Calculated properties

Compound  Space group  Case  Functional  Average volume per atom [Å^3/atom]  experiment
TmSc3O6 (thulium scandium oxide)  P21/m  -  r2SCAN  11.6  -
intermetallic Sc2NiCu  P4/mmm  -  r2SCAN  16.3  -
SrGe2O5  P212121  -  r2SCAN+U  11.5  -
Nb5Al2C3  R-3m  -  r2SCAN  13.9  -
tetragonal CsN3  I4/mcm  no spin  r2SCAN  21.8  -
TiSO4  P1  -  r2SCAN+U+rVV10  15.1  -
CaZrO (calcium zirconium oxide)  R3m  -  r2SCAN  17.6  -
LiSc2VN4 (lithium scandium vanadium nitride)  P21/c  spin-restricted  r2SCAN  10.2  -
FeGeS2  Pnma  -  r2SCAN+rVV10  20.1  -
BiAlO3 (bismuth aluminum oxide)  P21  -  r2SCAN  14.7  -
PmP2O6Br  I4/mmm  -  r2SCAN+rVV10  23.1  -
CuGaMoO5 (copper gallium molybdenum oxide)  P4/nmm  -  r2SCAN  14.2  -
Al2Si (aluminum silicide)  Imma  -  r2SCAN  17.4  -
Zn3O2(CO3)  P2/m  -  r2SCAN+rVV10  9.9  -
Ti(CO3)2  P63/mmc  -  r2SCAN+rVV10  12.3  -
LaTi4Pd2  P4/nmm  -  r2SCAN  19.4  -
MnWO4(SeO3)  P21/c  -  HSE06+D3  11.8  -
PtGaTaTe5  Cm  -  r2SCAN+rVV10  27.7  -
Y2Mn2Te5 (yttrium manganese telluride)  Cm  -  r2SCAN+rVV10  33.0  -
ErCrCoSi2 (erbium chromium cobalt silicide)  P4/nmm  -  PBEsol  14.7  -
Bi2FeO5 (bismuth iron oxide)  P21  -  r2SCAN+U+rVV10  13.5  -
Ge2O3  R-3c  -  r2SCAN+U  16.9  -
NaLi3N (sodium lithium nitride)  Fd-3m  -  r2SCAN  15.8  -
MnFeAl2  Pmmm  -  r2SCAN  13.2  -
Co2FeGa  Fm-3m  -  r2SCAN  11.4  volume = 11.80 Å³/atom (diffraction)
NbAl2C3 (niobium aluminum carbide)  P21/c  -  r2SCAN+rVV10  11.7  -
CrC3O6  P-1  -  r2SCAN+U+rVV10  10.4  -
SrLa2ZnO5  P21/c  -  r2SCAN  15.1  -
Fe2Ga2Te5 (iron gallium telluride)  C2  -  r2SCAN+rVV10  29.5  -
MgSi2Se5  Pmma  -  r2SCAN+rVV10  24.9  -
MgCoPdO3  R3m  -  r2SCAN+U  10.2  -
Cu2O(SeO3)  Cc  -  r2SCAN+U  12.4  -